First-principles data

monoclinic tridymite (silica) (Cc), N_i by DFT-r2SCAN (remark: with one O atom pushed out of its site, with the framework broken) => interstitial nitrogen binding energy -4.18 eV
Th2C2Se (C2/c) by DFT-r2SCAN => magnetization M 0.00 Bohr magnetons per atom
(SeBrF5)(SeF6)11 (P1) by DFT-HSE06 => theoretical energy gap 3.39 eV
Sr2MnHfO6 (I4/m) by DFT-r2SCAN => V/N 12.2 Å3/atom
Na3VO3S (R3c) by DFT-r2SCAN => V/N 15.8 Å3/atom
TiMn2 Laves phase by DFT-r2SCAN => V/N 14.2 Å3/atom [experiment: volume 13.27 Å³/atom (diffraction)]
Sc3AsTe2 (R-3m) by DFT-PBEsol => theoretical energy gap 0.00 eV
HgCd2Se2S (Cmc21) by a learned potential, harmonic, on a structure that the potential relaxed and DFT didn't => wavenumber of the lowest-lying q = 0 optical phonon computed with an ML potential (negative for an unstable mode) 28 1/cm, MLIP highest zone-center phonon frequency without the non-analytical correction 285 1/cm, minimum phonon frequency over cell-doubling q-points with a machine-learned interatomic potential (negative values denote imaginary frequencies) 23 1/cm, most negative phonon frequency (MLIP, 0 if no imaginary modes) 0 1/cm, maximum phonon frequency (machine-learning potential) 300 1/cm, average vibrational frequency calculated with a machine-learned force field 139 1/cm
Cu2Sb-type MnAlGe (P4/nmm) by DFT-r2SCAN => shear elastic modulus 72 GPa, tensile modulus 177 GPa
alpha-PtO2 (P-3m1), C on O's site by r2SCAN+rVV10, against HSE06's band edges => acceptor level position above E_v 2.09 eV, deepest defect level measured from the nearest band edge 0.87 eV, defect-related photoluminescence (PL) peak energy 1.78 eV, classical energy barrier to non-radiative capture at the defect 2.52 eV
CdBe4Te5 (I-4m2) by HSE06 with spin-orbit coupling where it matters, averaged at 300 K, over all directions => avg. m_h* at the HSE06 level 0.45 m₀
YCu2ScTe4 (P3m1) by r2SCAN+rVV10 => V/N 26.7 Å3/atom
Cd8Al8Sb7PTe8 (P1), (2-15)-oriented surface by DFT-r2SCAN => surface energy γ 0.42 J m⁻²
CsCl-type LaZn (Pm-3m), (210)-oriented surface by r2SCAN+rVV10 => work function φ 3.06 eV
CsCd(NO3)Br2 (P63/mmc) by r2SCAN+rVV10 => m*_DOS,e 2.05 m₀, hole DOS mass 6.78 m₀, minimum energy separation to the next conduction band for states near the CBM 0.00 eV, lightest principal electron mass 1.53 m₀, largest principal value of the conduction-band effective mass tensor 5.10 m₀, abs(E_c↑ − E_c↓) 0.00 eV
Ga2Se5 (C2) by the study of doping limits (r2SCAN+rVV10, against HSE06's band edges) => E_pin(p-type) − E_VBM 0.08 eV
Ti2Ge3Si (C2221), Al_i by DFT-r2SCAN => voltage for inserting one aluminum atom -1.00 V, volume change on inserting one Al atom 25.5 Å^3, change in total magnetization of the cell upon insertion of one Al atom 0.00 μB
ScGeTe3 (P21/m) by r2SCAN+rVV10 => B_0 30 GPa
Co4Ga3Ge (R3) by DFT-r2SCAN => crystallographic density D_x 8.82 g/cc, E_compound − E_competing phases 50 meV/atom, energy of cohesion 4.03 eV/atom, density of states at the Fermi level 0.77 per eV per atom
CuInTe2 (copper indium telluride) (I-42d), spin-unpolarized by r2SCAN+rVV10 => crystallographic density D_x 6.04 g/cc, energy of cohesion 3.28 eV/atom [experiment: CuInTe2 (I-42d): cohesive energy 2.78 eV per atom (mass spectrometry); CuInTe2 (chalcopyrite, I-42d): density 6 g/cm³]
SrRh3P2 (C2/m), (11-3)-oriented surface by DFT-r2SCAN => work function φ 3.68 eV
Th2Tl (I4/mcm) by DFT-r2SCAN => V/N 31.2 Å3/atom
Ca3GaAs3 (Pnma), (100)-oriented surface by r2SCAN+rVV10 (remark: may be polar) => surface energy γ 1.10 J m⁻²
Sr2GeS4 (Ama2) by r2SCAN, averaged at 300 K, over all directions => ⟨m_h*⟩ 2.03 m₀
Fe5B3 (I4/mcm) by DFT-r2SCAN => magnetization M 1.45 Bohr magnetons per atom
Sr2La2O5 (Cmcm) by r2SCAN+rVV10 => magnetization M 0.00 Bohr magnetons per atom
Zn2InPN4 (Pc) by DFT-r2SCAN => crystallographic density D_x 5.97 g/cc, energy of cohesion 3.93 eV/atom
1T-TiSe2 (P-3m1) by r2SCAN+rVV10 => exfoliation energy without dispersion correction 5.3 meV/Å²
LaMgNi2Si2 (P-3m1) by DFT-r2SCAN => formation energy -0.63 eV/atom
YPd2O4 (I41/a) by DFT-r2SCAN => formation energy -1.81 eV/atom
GaAlN2 (Pna21) by G0W0 with spin-orbit coupling => theoretical energy gap 4.89 eV
Zn4TeSe3 (I-42m), against: ZnTe by G₀W₀@r2SCAN => theoretical E_g^G₀W₀ 2.54 eV